DFT results

| formula | space group | case | theory | remark | result | experiment |
|---|---|---|---|---|---|---|
| Ca2SeTe | R-3m | - | DFT (PBEsol) | - | calculated direct gap Eg,dir 2.273 eV | - |
| AlIn2N3 | P3m1 | - | WC | - | calculated direct gap Eg,dir 0.292 eV | - |
| SiTe (silicon monotelluride) | Cmc21 | (010) in-plane biaxial strain of -3% | rVV10 | doubtful: the gap is so narrow that the bands may be crossed or inverted | calculated direct gap Eg,dir 0.096 eV | - |
| ZnIn2Se4 | R3m | on the lattice of ZnIn2S4 | r2SCAN+D3(BJ) | - | calculated direct gap Eg,dir 0.841 eV | unstrained ZnIn2Se4 (alloy, I-42m): smallest direct gap = 1.82 eV |
| PbSe (lead selenide) | P21/m | at 1.5 GPa | DFT (PBEsol) | doubtful: the gap is so narrow that the bands may be crossed or inverted | calculated direct gap Eg,dir 0.284 eV | PbSe (rocksalt, Fm-3m) at ambient pressure: smallest direct gap = 0.29 eV (300 K, direct) |
| Ga3In3Lu2N8 | P3m1 | at the lattice parameters of Sc2In3Ga3N8 | r2SCAN meta-GGA | - | calculated direct gap Eg,dir 1.047 eV | - |
| cubic barium calcium tungstate | - | - | optB88-vdW | - | calculated direct gap Eg,dir 2.756 eV | Ba2CaWO6 (I4/m): band gap = 3.6 eV (powder, diffuse reflectance) |
| CCl2La2 | P-3m1 | - | HSE06+D3(BJ) | - | calculated direct gap Eg,dir 1.054 eV; directionally averaged hole effective mass (harmonic mean) 1.953 m0; Voigt–Reuss–Hill shear modulus 22.10 GPa; Young's modulus (Voigt–Reuss–Hill average) 56.49 GPa; second-order elastic constant C11 103.8 GPa; second-order elastic constant C12 42.08 GPa | - |
| LuOPZn | R-3m | - | HSE06 hybrid DFT | - | calculated direct gap Eg,dir 1.829 eV | - |
| CdGaInSe2Te2 | C2 | -1.2% axial strain in the [001] direction | DFT (PBEsol) | - | calculated direct gap Eg,dir 0.875 eV | - |
| KLiTe2Zn | P3m1 | - | HSE06 hybrid DFT | - | calculated direct gap Eg,dir 1.688 eV | - |
| NaSc2BiO6 | R3 | at 8 GPa | vdW-DF-cx | - | calculated direct gap Eg,dir 1.416 eV | - |
| Br2CsF2Rb | I4mm | - | B3LYP+SOC | - | calculated direct gap Eg,dir 3.801 eV; Voigt–Reuss–Hill shear modulus 5.29 GPa; Young's modulus (Voigt–Reuss–Hill average) 14.22 GPa; second-order elastic constant C11 24.56 GPa; second-order elastic constant C12 8.65 GPa; second-order elastic constant C13 10.10 GPa | - |
| B2CaO6Si | R-3 | (11-20) in-plane biaxial strain of +1% | DFT (PBEsol) | - | calculated direct gap Eg,dir 5.965 eV | - |
| BrH4ILi2O2 | Pmm2 | +1% axial strain along [001] at fixed cross-section | r2SCAN+D3(BJ) | - | calculated direct gap Eg,dir 4.467 eV | - |
| AuCuIn2S4 | I-4 | - | HSE06 hybrid DFT | - | calculated direct gap Eg,dir 0.815 eV | - |
| GaInPSb | Pmm2 | -1.5% axial strain in the [100] direction | SCAN0 | - | calculated direct gap Eg,dir 1.315 eV | - |
| SrZn2O3 | Immm | - | HSE06 hybrid DFT | - | calculated direct gap Eg,dir 3.671 eV | - |
| β-bismuth tetratitanate | - | +0.5% axial strain in the [010] direction | HSE12 | - | calculated direct gap Eg,dir 4.454 eV | - |
| CdHgSTe | Pmm2 | - | PBEsol0 | doubtful: the run may have ended in a false, metastable or unconverged electronic or spin state | calculated direct gap Eg,dir 0.169 eV | - |
| Br6CaLaNa | P3 | at the lattice parameters of NaSrLaBr6 | DFT (PBEsol) | - | calculated direct gap Eg,dir 3.206 eV | - |
| RbNaZn2P2 | P4mm | - | HSE06 hybrid DFT | - | calculated direct gap Eg,dir 1.262 eV | - |
| Mg2S3SeZn2 | Pm | +1.6% axial strain along [010] at fixed cross-section | r2SCAN0 | - | calculated direct gap Eg,dir 4.386 eV | - |
| cubic barium fluoride | Fm-3m | (110) in-plane biaxial strain of +1.6% | r2SCAN meta-GGA | - | calculated direct gap Eg,dir 7.413 eV | unstrained BaF2 (Fm-3m): smallest direct gap = 11.0 eV (far-UV reflectance) |